{"compound": "orthorhombic SiO2", "space_group": "Ama2, orthorhombic", "method": "PBEsol", "remark": "without LO-TO splitting", "ω_max(Γ) [cm^-1]": 1193, "experiment": "SiO2 (rutile (stishovite), P42/mnm): highest zone-centre phonon = 967 cm⁻¹ (Raman scattering)"}
{"compound": "tetragonal BiCu2LaO2S2", "space_group": "P4mm, tetragonal", "method": "HSE06", "remark": "without LO-TO splitting", "ω_max(Γ) [cm^-1]": 469}
{"compound": "monoclinic C3ClN", "space_group": "P21/m, monoclinic", "method": "HSE06+D3", "remark": "without LO-TO splitting", "ω_max(Γ) [cm^-1]": 2397}
{"compound": "antifluorite Li2Te", "system": "(001) plane strained biaxially by -1%", "method": "r²SCAN+D3(BJ)", "remark": "without LO-TO splitting", "ω_max(Γ) [cm^-1]": 323}
{"compound": "rhombohedral Hg5SSe4", "space_group": "R3m, rhombohedral", "method": "r²SCAN", "remark": "without LO-TO splitting", "ω_max(Γ) [cm^-1]": 245}
{"compound": "Si2N2O", "space_group": "Cmc21", "system": "-1.6% biaxial strain in the (100) plane", "method": "r²SCAN", "remark": "without LO-TO splitting", "ω_max(Γ) [cm^-1]": 1076}
{"compound": "rhombohedral ZnCd2MgO4", "space_group": "R3m, rhombohedral", "method": "HSE06", "remark": "without LO-TO splitting", "ω_max(Γ) [cm^-1]": 615}
{"compound": "trigonal Sr2CaSb2", "space_group": "P-3m1, trigonal", "method": "PET-OMAD-S (machine-learned potential)", "remark": "without LO-TO splitting", "ω_max(Γ) [cm^-1]": 144}
{"compound": "tetragonal ReRb3O4", "space_group": "I-42m, tetragonal", "system": "at the lattice parameters of Cs3ReO4", "method": "r²SCAN", "remark": "without LO-TO splitting", "ω_max(Γ) [cm^-1]": 830}
{"compound": "tetragonal CuPd2Y3", "space_group": "P4/mmm, tetragonal", "method": "PBEsol", "remark": "without LO-TO splitting", "ω_max(Γ) [cm^-1]": 175}
{"compound": "CaMgAgAuZn", "space_group": "C2221", "method": "PBEsol", "remark": "without LO-TO splitting", "ω_max(Γ) [cm^-1]": 255}
{"compound": "tetragonal InGd2La", "space_group": "P4/mmm, tetragonal", "method": "r²SCAN", "remark": "not the ground state; without LO-TO splitting", "ω_max(Γ) [cm^-1]": 116}